{"compound": "Mg5S3Te2", "space_group": "Immm", "method": "PET-MAD-S 1.6 (machine-learned potential)", "formation energy from the elements [eV/atom]": -1.4}
{"compound": "Ni2Ta3V", "space_group": "Fmm2", "method": "DFT (PBEsol)", "average volume per atom [Å³/atom]": 15}
{"compound": "H3LiO2", "space_group": "C2/m", "system": "-1.5% biaxial strain in the (001) plane", "method": "rev-vdW-DF2", "calculated electronic band gap [eV]": 4.9}
{"compound": "La2InO2", "space_group": "I4/mmm", "system": "-1.6% biaxial strain in the (001) plane", "method": "DFT (PBEsol)", "remark": "doubtful: the average over energy may be far from the value at the Fermi level itself, and can even change the other way", "density of states within about 0.2 eV of the Fermi energy [states/eV per atom]": 0.968}
{"compound": "Cd2HgS4Sn", "space_group": "I-42m", "method": "PET-OMat-S (machine-learned potential)", "frequency of the lowest Γ-point optical mode (negative values denote imaginary frequencies) [cm^-1]": 36.89}
{"compound": "Ba2CaO9Ru3", "space_group": "R-3m", "method": "DFT (PBEsol)", "formation energy from the elements [eV/atom]": -1.9}
{"compound": "VTaMoMn", "space_group": "P42/mmc", "method": "SevenNet-l3i5 (machine-learned potential)", "remark": "without LO-TO splitting", "ω_max(Γ) [cm^-1]": 231}
{"compound": "YB6", "space_group": "Pm-3m", "system": "+3% uniaxial strain along [111]", "method": "AM05", "density of states within about 0.2 eV of the Fermi energy [states/eV per atom]": 0.119}
{"compound": "CrF6K", "space_group": "R-3", "system": "spins parallel", "method": "DFT (r2SCAN)", "largest single-site spin moment (m_max) [Bohr magnetons]": 0.850}
{"compound": "zinc-blende MnN", "space_group": "F-43m", "method": "SevenNet-0 (machine-learned potential)", "average volume per atom [Å³/atom]": 10}
{"compound": "CsO2Y", "space_group": "P63/mmc", "method": "hybrid DFT (HSE06)", "calculated Eg (direct) [eV]": 2.677, "median of the energy distribution of optical transitions [eV]": 11.23}
{"compound": "Ba2IrCrO6", "space_group": "Fm-3m", "method": "DFT (r2SCAN)", "magnetization M [μ_B/atom]": 0.1}
{"compound": "S3Se3VZr2", "space_group": "R3", "method": "r²SCAN+D3(BJ)", "formation energy from the elements [eV/atom]": -1.4}
{"compound": "RhNi3Ag2", "space_group": "Amm2", "method": "r²SCAN+rVV10", "calculated electronic band gap [eV]": 0.0}
{"compound": "WCoPt6", "space_group": "Fmmm", "method": "DFT (PBEsol)", "density of states within about 0.2 eV of the Fermi energy [states/eV per atom]": 0.877, "degree of spin polarisation around EF [%]": -19.52, "largest single-site spin moment (m_max) [Bohr magnetons]": 1.681}
{"compound": "Au3TaSe4", "space_group": "Imm2", "method": "DFT (r2SCAN)", "mass density [g/cc]": 7.703, "mean nearest-neighbour (NN) spacing [Å]": 2.450, "unit cell dimension a [Å]": 8.151, "lattice parameter b [Å]": 8.739, "lattice parameter c [Å]": 13.17}
{"compound": "PbS2Sn", "space_group": "Amm2", "lab value": "PbS2Sn (Pnma): optical gap = 1.05 eV", "method": "LDA (VWN)", "calculated electronic band gap [eV]": 0.5}
{"compound": "LuScSi", "space_group": "I4/mmm", "method": "rMS-RPBEl", "average volume per atom [Å³/atom]": 22}
{"compound": "wurtzite zinc oxide", "system": "+1.5% shear strain between [11-20] and [1-100]", "method": "PET-MAD-S 1.6 (machine-learned potential)", "ΔE vs. the undeformed cell [meV/atom]": 0.336, "shear component of the stress tensor [GPa]": 0.596}
{"compound": "Hg2S2Te3Zn3", "space_group": "R3m", "system": "+3% uniaxial strain along [1-100], other dimensions held", "method": "DFT (PBEsol)", "ΔE vs. the undeformed cell [meV/atom]": 5.117, "uniaxial stress (tension positive) [GPa]": 2.149}
{"compound": "B20 cobalt monosilicide", "space_group": "P213", "method": "B3LYP", "calculated electronic band gap [eV]": 0.5}
{"compound": "MoN2Zn", "space_group": "P63mc", "method": "DFT (PBEsol)", "R(589 nm) [%]": 41.31, "n(589 nm)": 4.202, "k (589 nm)": 1.256, "n(193 nm)": 2.241, "k (193 nm)": 2.468}
{"compound": "CdIrSn2", "space_group": "Cmcm", "method": "DFT (PBEsol)", "average volume per atom [Å³/atom]": 21}
{"compound": "FeLa2LiO6", "space_group": "R-3", "system": "-1.5% uniaxial strain along [0001]", "method": "mBJ", "remark": "not the ground state", "magnetization M [μ_B/atom]": 0.3}
{"compound": "NpCuPO", "space_group": "P4/nmm", "system": "+1.6% uniaxial strain along [001]", "method": "PET-OMat-S (machine-learned potential)", "ΔE vs. the undeformed cell [meV/atom]": 1.347, "uniaxial stress (tension positive) [GPa]": 1.975}
{"compound": "CHf6Sb", "space_group": "R-3", "method": "MACE-MPA-0 (machine-learned potential)", "bulk modulus B [GPa]": 126}
{"compound": "CoScSi2Ti", "space_group": "C2/m", "method": "PET-OMat-S (machine-learned potential)", "Hill shear modulus [GPa]": 86.05, "modulus of elasticity (Hill average) [GPa]": 213.7, "Poisson's ratio (Hill)": 0.242, "polycrystalline longitudinal sound velocity [km/s]": 7.404, "transverse acoustic velocity vT in polycrystalline form [km/s]": 4.320, "θD from the mean sound velocity [K]": 578.7}
{"compound": "SiO2", "space_group": "P21", "lab value": "SiO2 (P42/mnm): optical gap = 8.75 eV (single crystal, 290 K, optical absorption threshold)", "method": "DFT (PBEsol)", "calculated Eg (direct) [eV]": 5.596}
{"compound": "Sb2S3", "space_group": "P21/m", "lab value": "Sb2S3 (amorphous): refractive index = 2.943 (at 800 nm, ellipsometry)", "method": "r²SCAN+D3(BJ)", "strong optical absorption onset E_onset at 10 μm⁻¹ [eV]": 1.600, "R(589 nm) [%]": 47.02, "n(589 nm)": 4.556, "k (589 nm)": 1.878, "n(193 nm)": 1.287, "k (193 nm)": 1.962}
{"compound": "NO2SrTa", "space_group": "Pmc21", "method": "DFT (PBEsol)", "average volume per atom [Å³/atom]": 13}
{"compound": "Ru5Pt4", "space_group": "I4/mmm", "method": "DFT (PBEsol)", "density of states within about 0.2 eV of the Fermi energy [states/eV per atom]": 0.875}
{"compound": "BaO6Ru2Sn", "space_group": "P4/mmm", "method": "r²SCAN+rVV10", "magnetization M [μ_B/atom]": 0.4}